Formula; Symmetry; Method; Calculated VBM–CBM gap [eV]; experiment
tetragonal V2ThPbO8; No. 82; HSE06 hybrid DFT; 3.53; -
tetragonal HgSiSe3; No. 136; G0W0 with spin-orbit coupling; 2.51; -
monoclinic Ba2GeTe4; No. 11; HSE06 hybrid DFT; 1.20; -
LiBaPO4; P31c; evGW0; 7.95; -
trigonal HfK2F6; No. 164; HSE06 hybrid DFT; 9.52; -
FeAsS; P21/c; HSE06 hybrid DFT; 1.28; band gap 0.78 eV
cubic Al2TcSc; No. 225; r2SCAN meta-GGA; 0.00; -
PNS2; C2; HSE06 hybrid DFT; 2.89; -
orthorhombic ZrSc; No. 51; r2SCAN meta-GGA; 0.00; -
tetragonal TiHf2SiO8; No. 82; HSE06 hybrid DFT; 4.94; -
Zr2Ru; I4/mmm; r2SCAN meta-GGA; 0.00; -
LaHO; F-43m; HSE06 hybrid DFT; 4.77; -
monoclinic MoNbS4; No. 6; rev-vdW-DF2; 0.00; -
MgPt(BO3)2; R-3; HSE06 hybrid DFT; 4.12; -
KVMoO6; Cc; DFT (PBEsol); 2.43; -
rhombohedral SnF3; No. 148; HSE06 hybrid DFT; 4.48; -
Ag2S; Cmcm; HSE06 hybrid DFT; 1.68; Ag2S (monoclinic phase I (distorted anti-PbCl2 type), P21/c): band gap 0.9 eV (synchrotron IR transmission)
rhombohedral FeMn2LiO6; No. 146; HSE06 hybrid DFT; 2.07; -
KRu2B2; I4/mmm; r2SCAN meta-GGA; 0.00; -
orthorhombic Ag3NaO2; No. 72; HSE06 hybrid DFT; 1.78; -
rhombohedral SnBi2S4; No. 166; HSE06 hybrid DFT; 1.13; SnBi2S4 (hexagonal): band gap 0.54 eV
CaAu4Cd2; I4/mmm; r2SCAN meta-GGA; 0.00; -
orthorhombic ScTlO2; No. 31; r2SCAN meta-GGA; 1.60; -
Ge2BrCl3; P21; optB88-vdW; 2.84; -